[PET-MAD-S 1.6+D3(BJ) (machine-learned potential)] In2AlSc3N6 (Cm): polycrystalline transverse sound velocity = 4.798 km s⁻¹, θ_D from elastic constants = 709.4 K
[GGA-PBEsol] L12 Ru3Nb, (111)-oriented surface, 6.7 Å thick layer: density of states within about 0.2 eV of the Fermi energy = 1.325 states/eV per atom
[GGA-PBE] GaLuIn2O6 (R3) (remark: doubtful: it includes the strain energy of another functional's geometry): ΔH_mix relative to GaIn3O6 (R3) and GaLu3O6 (R3) = 7.911 meV per atom
[GGA-PBE] α-hafnium: average volume per atom = 22.8 Å^3/atom [experiment: volume 22.38 Å³/atom (diffraction)]
[GGA-PBEsol] Rh2CuS4 (I4_1/amd), Sb(Cu), 1 of 4 replaced (remark: doubtful): density of states within about 0.4 eV of the Fermi energy = 0.334 states/eV per atom
[BLYP] yttrium orthoaluminate (R-3c), (11-20)-oriented surface, 5.3 Å thick layer (remark: doubtful: it includes the strain energy of another functional's geometry): E_surf = 1.04 J m-2
[LDA] Pt2NiCd (C2/m), (010) surface, 6.9 Å film: computed energy band gap = 0.00 eV
[rev-vdW-DF2] NaCl-type lanthanum monoselenide, neutral V(La), 32-atom supercell: density of states within about 0.4 eV of the Fermi energy = 0.458 states/eV per atom
[PET-OMat-S (machine-learned potential)] MnP-type iridium monosilicide (Pnma): average volume per atom = 14.5 Å^3/atom [experiment: volume 13.99 Å³/atom (diffraction)]
[revPBE] NaScHgCd (P4mm), (110) surface, 9.8 Å film (remark: doubtful): density of states within about 0.2 eV of the Fermi energy = 0.867 states/eV per atom
[GGA-PBE] Rh3MoZr2 (R-3m) (remark: doubtful: the average over energy may be far from the value at the Fermi level itself, and can even change the other way): density of states within about 0.4 eV of the Fermi energy = 0.935 states/eV per atom
[PET-OMat-S (machine-learned potential)] MnP-type chromium phosphide, (001)-oriented surface, 5.9 Å thick layer: E_surf = 2.05 J m-2
[GGA-PBEsol] RuNiGaAl (P4mm), (110) surface, 8.4 Å film: E_surf = 1.91 J m-2
[GGA-PBEsol] PdIr (R-3m), (11-20)-oriented surface, 8.2 Å thick layer: density of states within about 0.2 eV of the Fermi energy = 1.489 states/eV per atom
[GGA-PBEsol] MoWNb (Fmm2), (010)-oriented surface, 4.5 Å thick layer: density of states within about 0.2 eV of the Fermi energy = 1.046 states/eV per atom
[PET-OMat-S (machine-learned potential)] V2Ti4ZrHfSi8 (Cmmm): modulus of rigidity (Hill average) = 47.22 GPa, isotropic Young's modulus in the Voigt–Reuss–Hill (VRH) scheme = 126.5 GPa, maximum zone-centre vibrational frequency of the computational cell = 400.7 cm-1, Poisson's ratio (Hill) = 0.339, polycrystalline longitudinal sound velocity = 5.981 km s⁻¹, polycrystalline transverse sound velocity = 2.951 km s⁻¹
[GGA-PBEsol] rutile vanadium dioxide (P4_2/mnm), (001)-oriented surface, 4.2 Å thick layer: density of states within about 0.2 eV of the Fermi energy = 0.362 states/eV per atom, spin polarization near E_F = 97.61 %, maximum local spin moment = 0.760 μB
[MACE-MPA-0 (machine-learned potential)] BiSc3S2Se2Te2, free-standing 2D crystal: formation energy = -1.28 eV/atom
[LDA] Zn3Mg2O5 (Cm), Cu(Zn) (site 3 of 3), 1 of 9 replaced: unit-cell edge length a = 10.55 Å, length of lattice vector b = 3.200 Å, c = 7.804 Å, average bond length at the dopant site (4 nearest neighbors) = 1.957 Å, atomic volume change ΔΩ/Ω_0 = -0.193 %
[r²SCAN] PbTh (R-3m): average volume per atom = 30.4 Å^3/atom [experiment: PbTh (I41/amd): volume 29.15 Å³/atom (diffraction)]
[MACE-MPA-0 (machine-learned potential)] Sn2CSi9 (P3): average volume per atom = 20.5 Å^3/atom
[GGA-PBE] Co2Ni3Cu2 (R3m), (11-20) surface, 6.2 Å film: net spin moment = 0.78 μ_B/atom
[HSE06@PBE] WSSe (P-3m1), free-standing 2D crystal, 4-layer slab: CBM depth below vacuum = 3.24 eV
[MACE-MPA-0 (machine-learned potential)] SiGe3C2O2S2 (P1): compression modulus = 44 GPa
[GGA-PBEsol] Zr3WRu2Si3 (Amm2): formation energy = -0.88 eV/atom
[GGA-PBEsol] MgSb2 (P2_1/m): formation energy = -0.10 eV/atom
[GGA-PBE] Ge4Si3C (P3m1), neutral V(Si) (site 1 of 3), 32-atom supercell: mean outward displacement of first-shell atoms from the defect site = -0.078 Å, largest host-atom relaxation distance = 0.378 Å
[GGA-PBEsol] gray tin (tin), (001)-oriented surface, H-terminated 16.4 Å slab (remark: doubtful: the gap is so narrow that the bands may be crossed or inverted): computed smallest direct gap = 0.081 eV [experiment: bulk Sn (α, Fd-3m): band gap 0.0 eV (0 K)]
[GGA-PBE] AlCo3 (Pm-3m): density of states within about 0.2 eV of the Fermi energy = 1.554 states/eV per atom, Fermi-surface average of v_F = 1.607 10⁵ m/s, spin polarization near E_F = -78.75 %, maximum local spin moment = 1.306 μB
[optB88-vdW] CuNi (P-6m2), (11-20)-oriented surface, 6.2 Å thick layer: density of states within about 0.2 eV of the Fermi energy = 1.025 states/eV per atom
[PW91] AlGaN2 (P3m1), neutral Al vacancy (site 2 of 2), 32-atom cell: net spin magnetic moment per cell = 3 μB, maximum local spin moment = 0.246 μB
[GGA-PBEsol] C (R-3m), sheet, 4 layers: vacuum work function = 4.36 eV [experiment: C (graphene monolayer, P63/mmc): work function 4.41 eV (monolayer, UPS)]